Simulation summary

1. Bi2S3 (bismuth sulfide), nanosheet: HSE06@PBE conduction band minimum below the vacuum level 5.2 eV
2. ScInN2 (P-1): PET-MAD-S 1.6 (machine-learned potential) volume per atom 12 Å³/atom
3. AlB3N4 (Imm2): HSE06@PBE theoretical band gap 3.9 eV
4. Y3Ga2Al3N8 (Pm): MACE-MPA-0 (machine-learned potential) formation energy from the elements -1.1 eV atom⁻¹
5. TaTi2PtSi4 (tantalum titanium platinum silicide) (Pmmm, orthorhombic): PBE average DOS within approximately ±0.2 eV of the Fermi level 0.782 states/eV per atom
6. WSTe (P-6m2, hexagonal): MACE-MPA-0 (machine-learned potential) (remark: doubtful: it includes the strain energy of another functional's geometry) formation energy from the elements -0.4 eV atom⁻¹
7. Th-Pd-Al compound ThPd4Al8 (I4/mmm, tetragonal): r²SCAN volume per atom 16 Å³/atom
8. ordered ZnSn0.5Ge0.5N2 (Pc, monoclinic), biaxially strained by -1.5% in the (010) plane: PBE CBM effective mass 0.10 m0
9. CrAlBr6 (chromium aluminum bromide), nanosheet: PBE largest local magnetic moment (spin contribution) 2.959 Bohr magnetons
10. ordered SnS0.75Se1.25 (Cm, monoclinic), Cm chemical order, 50% hetero-pairs: PET-OMat-S+D3(BJ) (machine-learned potential) volume per atom 25 Å³/atom
11. SrLaAlO4 (strontium lanthanum aluminum oxide) (I4mm, tetragonal): PBE volume per atom 13 Å³/atom
12. half-Heusler NiMnSb (F-43m, cubic): CHGNet 0.3.0 (machine-learned potential) aggregate compressional wave velocity VP 4.026 km s⁻¹, polycrystalline transverse sound velocity 1.822 km s⁻¹, Debye temperature (elastic) 236.4 K [expt.: Debye temperature 312 K (bulk, from wave vector dependent scattering, inelastic neutron scattering)]
13. Al3NPAs (P3m1, trigonal): PET-OMat-S (machine-learned potential) elastic stiffness c44 38.91 GPa
14. Li3Mg3Ag2 (Amm2), +2% biaxial strain in the (001) plane: PBEsol volume per atom 18 Å³/atom
15. RbPbI2Br (Pmmm, orthorhombic), under 1.5 GPa: revTPSS CBM effective mass 0.25 m0
16. YPbPS (P4/mmm), +2.4% biaxial strain in the (001) plane, other dimensions held: AM05 theoretical band gap 0.0 eV
17. Na2CaVF7 (Imma): PBE+U lattice parameter a 7.789 Å, lattice parameter b 11.02 Å, lattice constant c 7.779 Å
18. InVC2 (R3m), +3% biaxial strain in the (11-20) plane: PET-OMAD-S (machine-learned potential) strain energy 16.56 meV atom⁻¹, avg. in-plane stress (+ = tension) 6.164 GPa
19. In3Ga3P2As4 (Pm, monoclinic): vdW-DF formation energy from the elements -0.3 eV atom⁻¹
20. WMnO4 (tungsten manganese oxide) (Cmmm, orthorhombic): HSE06 largest local magnetic moment (spin contribution) 4.270 Bohr magnetons [expt.: WMnO4 (wolframite, monoclinic P2/c): ordered moment 4.5 μB (for Mn, 9 K, neutron diffraction)]
21. HfNb5CN5 (P3m1, trigonal), under 12 GPa: r²SCAN volume per atom 11 Å³/atom
22. orthorhombic RuB2, ε_[001] = +2%, uniaxial: SCAN average DOS within approximately ±0.2 eV of the Fermi level 0.200 states/eV per atom
23. YNbO4 (Cmmm), at 12 GPa: PBE theoretical band gap 2.4 eV [expt.: YNbO4 (C2/c) at ambient pressure: band gap 4.1 eV (powder, absorption edge and luminescence excitation)]
24. hexagonal Na3Bi (P63/mmc, hexagonal): optB88-vdW wavenumber of the lowest-lying optical phonon at the Brillouin zone centre (negative if imaginary) 35.80 cm-1